formula & symmetry & system & method & remark & result & measured \\
\hline
CdZnTe2 & P-4m2 & +1.6% uniaxial strain along [001], other dimensions held & Stillinger-Weber (force field) & - & strain energy E_s 1.637 meV/atom; uniaxial normal stress (compression negative) 1.052 GPa & - \\
AgIrW2 & No. 25 & - & GGA-PBE & - & density of states N(E) averaged over approximately E_F ± 0.2 eV 0.674 states/eV per atom; avg. Fermi velocity v_F 3.833 10⁵ m/s & - \\
AsIn3P2 & No. 156 & - & HSE06@PBE & - & calculated minimum direct band gap 0.804 eV & - \\
GeHfO4 & No. 65 & - & r²SCAN & without LO-TO splitting & highest-frequency Γ mode without LO–TO splitting 828 1/cm & - \\
Al2LiNi & No. 225 & - & GGA-PBEsol & - & ρ 4.006 g/cm3; mean NN distance 2.525 angstrom; a-axis length 5.831 angstrom; average of the 8 shortest interatomic distances from the Ni site 2.525 angstrom & - \\
ordered Ga0.5Al0.5N & No. 156 & lattice fixed to that of InAlN2 & GGA-PBEsol & - & static k value 12.4 & - \\
Au2Ga2SeTe3 & Pmm2 & at 4.5 GPa & GGA-PBEsol & - & a-axis length 3.938 angstrom; b-axis length 5.575 angstrom; c-axis length 7.856 angstrom; ρ 9.582 g/cm3; mean NN distance 2.740 angstrom & - \\
NaFeO2 & C2/m & +1.6% biaxial strain in the (100) plane & r²SCAN & - & magnetic moment 0.00 μ_B/atom & unstrained NaFeO2 (R-3m): saturation moment per atom = 1.25 μB (in a saturating field, pulsed-field magnetization to 25 T) \\